Lattice constant c: theory against experiment

### anti-Ruddlesden-Popper Ca4P2O
| source | value | notes |
|---|---|---|
| measured | 15.103 Å | - |
| DFT-LDA | 14.73 Å | calculated |
| DFT (PBEsol) | 14.92 Å | calculated |
| DFT (PBE) | 15.09 Å | calculated |

### SnSb2Te4 (R-3m)
| source | value | notes |
|---|---|---|
| measured | 41.57 Å | trigonal |
| measured | 41.546 Å | trigonal, XRD |
| measured | 41.43 Å | powder, synchrotron X-ray diffraction |
| rev-vdW-DF2 | 41.5 Å | calculated |
| rVV10 | 41.89 Å | calculated |
| r2SCAN+rVV10 | 42.08 Å | calculated |

### Be3Al2Si6O18 (P6/mcc)
| source | value | notes |
|---|---|---|
| measured | 9.2 Å | beryl |
| measured | 9.19 Å | beryl |
| measured | 9.192 Å | beryl |
| DFT (PBE) | 9.278 Å | calculated |
| HSE06 hybrid DFT | 9.2 Å | calculated |
| DFT (PBEsol) | 9.244 Å | calculated |

### Ti3SiC2 (P63/mmc)
| source | value | notes |
|---|---|---|
| measured | 17.671 Å | 312 MAX phase |
| measured | 17.68 Å | diffraction |
| measured | 17.69 Å | - |
| measured | 17.63 Å | powder X-ray diffraction |
| PBE0 | 17.57 Å | calculated |
| r2SCAN meta-GGA | 17.68 Å | calculated |
| HSE06 hybrid DFT | 17.61 Å | calculated |

### D022 HfAl3 (I4/mmm)
| source | value | notes |
|---|---|---|
| measured | 8.925 Å | D022 |
| DFT (PBEsol) | 8.834 Å | calculated |
| r2SCAN meta-GGA | 8.847 Å | calculated |
| DFT (PBE) | 8.907 Å | calculated |

### Ho2Co7B3 (P6/mmm)
| source | value | notes |
|---|---|---|
| measured | 12.85 Å | 298 K |
| measured | 12.88 Å | 298 K |
| DFT (PBE) | 12.74 Å | calculated |

### Sb4Te3 (R-3m)
| source | value | notes |
|---|---|---|
| measured | 41.55 Å | laitakarite type |
| r2SCAN meta-GGA | 43.34 Å | calculated |
| DFT (PBEsol) | 40.57 Å | calculated |
| r2SCAN+rVV10 | 41.98 Å | calculated |

### NdRh6Ge4 (P-6m2)
| source | value | notes |
|---|---|---|
| measured | 3.837 Å | single crystal, single-crystal X-ray diffraction |
| r2SCAN meta-GGA | 3.864 Å | calculated |